DFT results

| Crystal | Space group | Case | Method | Remark | Result | observed |
|---|---|---|---|---|---|---|
| L12 CrPt3 | Pm-3m | - | PBEsol | - | magnetic moment per atom 0.67 μB per atom | saturation moment per atom 0.63 μB (spontaneous magnetization) |
| Rh7Ge | Pmm2 | on the lattice of Co7Ge | AM05 | - | electronic density of states near the Fermi level (within about 0.2 eV) 0.843 states/eV per atom | - |
| InGaAl5Sb7 | R3m | - | HSE06 | - | computed smallest direct gap 0.968 eV | - |
| fcc Ga | - | - | r²SCAN-L | - | electronic density of states near the Fermi level (within about 0.2 eV) 0.403 states/eV per atom; mean magnitude of the group velocity on the Fermi surface 15.32 10⁵ m/s; energy relative to the Pa-3 phase -8.59 meV per atom | - |
| Re2CrMn3 | R-3m | - | HSE06 | - | electronic density of states near the Fermi level (within about 0.2 eV) 0.493 states/eV per atom; modulus of rigidity (Hill average) 151.5 GPa; Young's modulus E in the Hill approximation 399.8 GPa; elastic stiffness coefficient c11 558.6 GPa; elastic stiffness coefficient c12 278.8 GPa; elastic stiffness coefficient c13 261.8 GPa | - |
| C6H9NO4S | P2_1/c | at 2 GPa | evGW0@r²SCAN | - | computed smallest direct gap 6.377 eV | - |
| Mg2Zn2STe3 | R3m | - | GAM | - | elastic stiffness coefficient c11 38.67 GPa; elastic stiffness coefficient c12 40.70 GPa; elastic stiffness coefficient c13 21.03 GPa; elastic stiffness coefficient c33 73.73 GPa; elastic stiffness coefficient c44 14.07 GPa | - |
| NaCdBr3 | R-3 | - | LDA | - | volume 27.0 Å3/atom | - |
| Ag3BiSe4 | Amm2 | - | MACE-MPA-0 (machine-learned potential) | - | configurational energy (I-42m ordering taken as zero) 10.23 meV per atom | - |
| Ba3As2S8 | P-3m1 | -1.5% biaxial strain in the (0001) plane | PET-MAD-S 1.6+D3(BJ) (machine-learned potential) | - | volume 25.8 Å3/atom | - |
| V3NbCo2 | P4/mmm | - | LDA | doubtful | volume 12.4 Å3/atom | - |
| MgZnSe2 | Cm | - | PBEsol | - | volume 24.3 Å3/atom | - |
| Si5Se7 | C2/m | - | PET-OMat-S (machine-learned potential) | doubtful: it relaxed to a cell whose proportions differ from the given one's by over 8% | B_0 21 GPa | - |
| Hf2TiMoN2 | Amm2 | - | PBEsol | - | frequency of the lowest Γ-point optical mode (negative values denote imaginary frequencies) -30.33 1/cm | - |
| D03 Fe3Ge | - | - | PBEsol | - | magnetic moment per atom 1.28 μB per atom | saturation moment per atom 1.323 μB (saturation magnetisation) |
| GdCu2O4 | I4_1/a | - | PBEsol+SOC | - | electronic density of states near the Fermi level (within about 0.4 eV) 0.402 states/eV per atom; largest single-site spin moment (m_max) 6.757 μ_B; magnitude of the largest atomic orbital magnetic moment 0.017 μ_B | - |
| PrNi5 | P6/mmm | +2.4% biaxial strain in the (0001) plane, other dimensions held | MGGAC | doubtful: the cells may differ in a second way, such as a distortion that only some of them made, so their differences needn't come from the stated change | electronic density of states near the Fermi level (within about 0.2 eV) 0.725 states/eV per atom | - |
| Hf2VPt | P4/mmm | - | PBEsol | doubtful: differences from other cells or methods may come from unequal k-meshes, smearings or other settings | modulus of rigidity (Hill average) 59.65 GPa; Young's modulus E in the Hill approximation 160.2 GPa; elastic stiffness coefficient c11 221.0 GPa; elastic stiffness coefficient c12 161.2 GPa; elastic stiffness coefficient c13 130.8 GPa; elastic stiffness coefficient c33 245.4 GPa | - |
| hexagonal W2N3 | - | at 6 GPa | rVV10 | - | volume 11.0 Å3/atom | - |
| full-Heusler Co2FeAl | - | +0.8% biaxial strain in the (110) plane | PBEsol | - | magnetic moment per atom 1.24 μB per atom | unstrained Co2FeAl (Fm-3m): saturation moment per atom 1.38 μB |
| Y2TaNbO8 | P2 | on the lattice of In2TaNbO8 | r2SCAN | - | threshold energy for strong absorption (10 per micrometer) 4.746 eV; spectral reflectance at 589 nm 14.14 %; index of refraction at 589 nm 2.206; extinction coefficient at 589 nm 0.000; index of refraction at 193 nm 2.551; extinction coefficient at 193 nm 1.094 | - |
| Co2Nb3Ge4 | C2/m | on the lattice of Co2Hf3Ge4 | r2SCAN | - | magnetic moment per atom 0.18 μB per atom | - |
| Ta2NbMo3 | R-3m | - | PET-MAD-S 1.6 (machine-learned potential) | - | volume 17.1 Å3/atom | - |
| HfZr2Ru4Ge2Si2 | Immm | - | r2SCAN | - | volume 15.9 Å3/atom | - |